Calculated properties

TiAg4 (I4/m), (100) surface, 16.1 Å film
functional: GGA-PBEsol
work function: 4.47 eV

ordered In0.25Al0.25Ga0.5P0.5Sb0.5 (P1, #1)
functional: PBEsol+D3(BJ)
remark: doubtful: it includes the strain energy of another functional's geometry
E_f: -0.16 eV/atom

NbMo3SSe7 (P3m1), neutral Mo vacancy (site 2 of 3), 36-atom cell
functional: r²SCAN+rVV10
mean radial shift ⟨Δr⟩ of the defect's first neighbours (negative if inward): 0.100 Å
greatest distance moved by any host atom: 0.262 Å

MgCdZn8Te10 (P1), neutral Zn-on-Te antisite (site 8 of 10), 40-atom cell, from the pure elements
functional: WC
remark: doubtful: it includes the strain energy of another functional's geometry
defect formation enthalpy ΔH_f: 4.45 eV

ferroelectric LiNbO3 (R3c)
functional: HSE
calculated maximum gap around the Fermi energy: 5.126 eV
calculated energy gap between occupied and unoccupied states: 5.126 eV
experimental value: band gap = 4.0 eV (approximate)

MgAg6Al (P4/mmm, #123), neutral Ag-on-Al antisite (Ag_Al), 32-atom simulation cell, with respect to the elemental phases
functional: HSE
remark: doubtful: it includes the strain energy of another functional's geometry
defect formation enthalpy ΔH_f: 0.26 eV

Cd3ZnS2Te2 (P3m1), (11-20) surface, 4.3 Å film
functional: N12-SX
calculated energy band gap: 3.32 eV

LaNiCu2 (P-1, #2), (001)-oriented surface, thickness t = 12.0 Å
functional: HSE12s
work function: 3.68 eV

beta-ZrSi (Cmcm), (100) surface, 11.2 Å film
functional: TM
remark: doubtful: it includes the strain energy of another functional's geometry
surface energy γ: 2.68 J/m²

PdCu8 (I4/mmm, #139), (100)-oriented surface, thickness t = 7.6 Å
functional: HISS
calculated energy band gap: 0.00 eV

ordered ZnS0.5Se0.5 (Cm, #8), neutral Se vacancy (V_Se) (site 1 of 3), calculated in a cell of 36 atoms
functional: HSE
mean radial shift ⟨Δr⟩ of the defect's first neighbours (negative if inward): -0.201 Å
greatest distance moved by any host atom: 0.654 Å

TaCo5Cu2 (I4/mmm, #139)
functional: PET-OMat-S (machine-learned potential)
remark: doubtful: it relaxed to a cell whose proportions differ from the given one's by over 8%
mean atomic volume: 11.8 A^3/atom

ordered Zr0.6Ti0.4N (Immm, #71)
functional: HSE
remark: doubtful: it includes the strain energy of another functional's geometry
E_f: -1.79 eV/atom

V3Cr4 (R3m, #160), Ta at the vanadium position (Ta_V) (site 1 of 3), site fraction 1/12
functional: r²SCAN
density of electronic states g(E) within roughly 0.4 eV on either side of the Fermi level: 0.818 states/eV per atom

strontium boride (Pm-3m, #221), Na at the Sr position (Na_Sr), site fraction 1/8
functional: SCAN
calculated energy gap between occupied and unoccupied states: 0.000 eV

SrMgBi2 (I4/mmm, #139)
functional: MACE-MPA-0 (machine-learned potential)
mean atomic volume: 32.7 A^3/atom

Nb4AlC3 (P63/mmc)
functional: LDA
density of electronic states g(E) within roughly 0.4 eV on either side of the Fermi level: 0.306 states/eV per atom

Zr3TaPt2Ge4 (Cm, #8)
functional: GGA-PBEsol
remark: doubtful: the cell and its end members may not have kept one structure
enthalpy of mixing ΔH_mix from the C2/m end members Zr2PtGe2 and Ta2PtGe2: 15.09 meV per atom

In3Ga3As4Sb2 (Pmm2, #25), neutral Sb-on-Ga antisite (Sb_Ga) (site 3 of 3), 24-atom simulation cell, with respect to the elemental phases
functional: PET-MAD-S 1.6 (machine-learned potential)
remark: doubtful
defect formation enthalpy ΔH_f: 2.02 eV

AgAlSSe (I212121, #24), Zn at the Al position (Zn_Al), site fraction 1/8
functional: HSE
remark: doubtful
cell spin magnetic moment: 0.990 μB

Mg4MnCd3S4Te4 (Cm, #8)
functional: GGA-PBEsol
E_f: -0.74 eV/atom

InGa6As7 (Imm2, #44), Ge at the Ga position (Ge_Ga) (site 2 of 3), site fraction 1/12
functional: r²SCAN
calculated maximum gap around the Fermi energy: 0.353 eV
calculated energy gap between occupied and unoccupied states: 0.000 eV

chalcopyrite magnesium silicon arsenide (I-42d, #122), Pb at the Mg position (Pb_Mg), site fraction 1/10
functional: rev-vdW-DF2
calculated maximum gap around the Fermi energy: 0.502 eV
calculated energy gap between occupied and unoccupied states: 0.314 eV
experimental value: undoped MgSiAs2 (I-42d): band gap = 1.83 eV

Pd2Ag5 (C2/c, #15)
functional: GGA-PBEsol
remark: without LO-TO splitting
highest Γ-point phonon frequency: 192 cm⁻¹

Sc4IrNi2Zn (R-3m, #166), neutral Zn-on-Ir antisite (Zn_Ir), 32-atom simulation cell, with respect to the elemental phases
functional: rMS-RPBEl
remark: doubtful: it includes the strain energy of another functional's geometry
defect formation enthalpy ΔH_f: 1.56 eV

Fr3KBr3Cl (Amm2, #38)
functional: r²SCAN
E_f: -2.05 eV/atom

Nb5Cr4Fe (P4/mmm, #123), (110)-oriented surface, thickness t = 6.5 Å
functional: HSE
work function: 4.51 eV

La4YIn5 (P4/mmm, #123), (101)-oriented surface, thickness t = 11.2 Å
functional: vdW-DF3-opt1
density of electronic states g(E) within roughly 0.2 eV on either side of the Fermi level: 1.116 states/eV per atom

MoCoP (Pnma, #62), (100)-oriented surface, thickness t = 11.5 Å
functional: HSE
density of electronic states g(E) within roughly 0.2 eV on either side of the Fermi level: 0.439 states/eV per atom

LaAlWO6 (P312), (11-20) surface, 10.1 Å film
functional: LDA
electron affinity (EA): 4.54 eV

SnSi7 (P2/m), P substituting for Si (site 5 of 7), 1 in 28
functional: GGA-PBEsol
calculated energy gap between occupied and unoccupied states: 0.000 eV

TaPt3Ni (C2/c, #15)
functional: HSE
calculated energy band gap: 0.00 eV